Experimentally, Pt2Ge (P-62m) has a = 6.683, c = 3.527 Å (Fe2P type). Fe2P-type Pt₂Ge was studied in vdW-DF-cx, where its lattice parameter along the a axis equals 6.765 angstrom and its lattice parameter c equals 3.476 angstrom.
Measurements on Sr3Cr2O8 (R-3m) find a volume of 13.89 Å³/atom (diffraction). Sr₃Cr₂O₈ (R3̄m) was studied in HSE06+D3, where its volume equals 13.4 Å³ per atom.
Experimentally, BaMoO4 (I41/a) has a = 5.56 Å (powder XRD). Within revPBE, scheelite-type barium molybdate (I4₁/a) is found to have a lattice parameter along the a axis of 5.721 angstrom and a lattice parameter c of 13.161 angstrom.
As measured, Cr3C2 (Pnma) has a formation enthalpy of -21.01 kcal/mol (orthorhombic). Within HSEsol, Cr₃C₂ (chrome carbide) (Pnma) is found to have a formation energy from the elements of 0.18 eV per atom.
In the lab, RbBr (Fm-3m) shows a longitudinal speed of sound of 2.591 km/s (isotropic speed), a transverse speed of sound of 1.382 km/s (NaCl structure, polycrystal, derived from elastic constants and density, VRH average) and a Debye temperature of 128.5 K (rock salt, from elastic constants). Within BLYP, rock-salt RbBr (Fm-3m) is found to have a longitudinal elastic wave velocity of 2.48 km/s, a transverse acoustic velocity of 1.41 km/s and a Debye temperature TD of 129 K.
Within AM05, Bi₂ZnB₂O₇ (bismuth zinc oxyborate) (Pba2) is found to have a compression modulus of 94 GPa.
Measurements on ThSi2 (P6/mmm) find a formation enthalpy of -174.1 kJ/mol (hexagonal, 298 K). Within r2SCAN, ThSi₂ (thorium disilicide) (P6/mmm) is found to have a formation energy from the elements of -0.62 eV per atom.
KSi₂P₃ (C2/c) was studied in HSEsol, where its formation energy from the elements equals -0.40 eV per atom.